Calculated properties

At the PBEsol level, hcp metallic lithium [P63/mmc, #194] shows a bulk modulus of 14 GPa. Experimentally, Li (cubic, Im-3m) has a bulk modulus of 12.13 GPa (298 K).

At the PBE level, B2 AuZn [Pm-3m] shows a density of states within about 0.2 eV of the Fermi level of 0.245 states/eV per atom and a mean Fermi velocity of 14.52 10⁵ m/s.

At the HSEsol level, Ga3PAs2 [P3m1, #156] shows a calculated band gap of 1.66 eV.

At the PBE level, sodium monosilicide [Fm-3m, #225] shows a density of states within about 0.2 eV of the Fermi level of 0.767 states/eV per atom, a mean Fermi velocity of 6.291 10⁵ m/s and an energy relative to the C2/c structure of 936.7 meV/atom.

At the PBE level, Ti2NbVO8 [Pmmm] (+2% biaxial strain in the (100) plane, other dimensions held) shows a magnetic moment of 0.14 μB per atom.

According to HSE06@PBE, ordered Si0.5Ge0.5 [Cm, #8] (-3% [100] uniaxial strain) has a calculated smallest direct gap of 0.736 eV.

At the MEAM (force field) level, Mg7Li [P-6m2] (-1% biaxial strain in the (0001) plane) shows a volume of 22.5 Å³ per atom.

According to PET-OMat-S (machine-learned potential), HfTi2V2N5 [R-3m, #166] has an elastic constant C44 of 172.3 GPa, a Poisson's ratio (Hill average) of 0.260, a longitudinal speed of sound in a polycrystal of 7.566 km/s, a transverse speed of sound in a polycrystal of 4.311 km/s and an elastic Debye temperature of 667.8 K.

According to PET-OMAD-S (machine-learned potential), ordered LiTa0.5Nb0.5O3 [R-3, #148] (under biaxial strain of +2.4% in the (0001) plane) has a volume of 10.9 Å³ per atom.

At the PBEsol level, Cu3Au-type MnPt3 shows a magnetic moment of 1.06 μB per atom. In experiments on it, the saturation moment per atom is 1.03 μB (Cu3Au type, 77 K).

According to PET-OMAD-S (machine-learned potential), stannite copper cadmium germanium selenide has a volume of 22.6 Å³ per atom.

At the PBEsol level, Mg6ZnSe7 [R-3m, #166] shows an electron effective mass of 0.31 electron masses.

According to rVV10, ordered Sn0.5Ge0.5O2 [P-3m1, #164] has a volume of 12.6 Å³ per atom.

According to optB86b-vdW, Pb2SiN2Cl2 [C2/m, #12] (pressure: 4 GPa) has a calculated band gap of 2.29 eV.

According to PBE, Si3As4 [I-43d, #220] has a formation energy of 0.15 eV per atom.

At the optB88-vdW level, MgGeNP [P3m1] (+2% uniaxial strain along [11-20], other dimensions held) shows a calculated smallest direct gap of 1.885 eV.

According to HSE03, YScSi2O7 [C2, #5] (under biaxial strain of +1.2% in the (001) plane) has a calculated smallest direct gap of 6.365 eV.

According to PBEsol, magnesium germanium nitride [R3m, #160] (under biaxial strain of +0.75% in the (0001) plane) (remark: without LO-TO splitting) has a highest zone-center phonon of 812 cm⁻¹.

At the GW (G0W0@PBE) level, Sc3AlN4 [Cmmm] shows a calculated band gap of 0.98 eV.

According to MACE-MPA-0 (machine-learned potential), VNiSi [F-43m, #216] has a formation energy of -0.33 eV per atom.

According to PBE+D3(BJ), 4H-SnS2 [P63mc] has a lattice constant a of 3.666 Å, a lattice constant c of 11.63 Å, a density of 4.483 g/cm³ and a mean distance to the nearest neighbour of 2.582 Å. Experimentally, SnS2 (P63mc) has a = 3.645 Å (4H). Experimentally, SnS2 (α) has a density of 4.5 g/cm³.

According to LDA, Hf3As4 [I-43d, #220] has a density of states within about 0.4 eV of the Fermi level of 0.215 states/eV per atom.

At the PBEsol level, YGaN2 [P3m1, #156] shows a bulk modulus of 129 GPa.

At the PBEsol level, Co3Mn [Pm-3m] shows a density of states within about 0.2 eV of the Fermi level of 1.391 states/eV per atom, a mean Fermi velocity of 2.737 10⁵ m/s, a spin polarisation near the Fermi level of 33.20 % and a largest spin moment on one atom of 2.165 μB. In the lab, Co0.75Mn0.25 (alloy, Fm-3m) shows an ordered moment of 0.6 μB (for Co, average moment).

At the PBE level, In2AlSb3 [P3m1] shows a bulk modulus of 40 GPa.

At the GFN1-xTB (tight binding) level, Pb4SnTe5 [C2/m, #12] shows a shear modulus (Hill average) of 52.49 GPa and a Young's modulus (Hill average) of 133.6 GPa.

According to PBE+U, Ba4SrV5O14 [P-3m1] has a volume of 14.9 Å³ per atom.

At the LDA level, L11 PdPt (strained +4.5% in shear between [11-20] and [0001]) shows a mean distance to the nearest neighbour of 2.690 Å, a shortest distance from Pd to its first shell of neighbours of 2.690 Å and a longest distance from Pd to its first shell of neighbours of 2.790 Å.

At the LDA level, TiCo [R-3m, #166] shows a volume of 12.6 Å³ per atom.

According to PBE, WC-type molybdenum mononitride has a lattice constant a of 2.873 Å, a lattice constant c of 2.852 Å, a density of 8.954 g/cm³ and a mean distance to the nearest neighbour of 2.188 Å. As measured, it has a = 2.87, c = 2.81 Å (Bh). As measured, MoN (hexagonal) has a density of 9.2 g/cm³ (298 K).

According to PBEsol, V2CO [R-3m, #166] (under biaxial strain of +1% in the (0001) plane) has a strain normal to the (0001) plane of -0.780 %.

At the HSE06@PBE level, an isolated sheet of stannic selenide (-1.2% in-plane biaxial strain) shows a calculated band gap of 1.35 eV.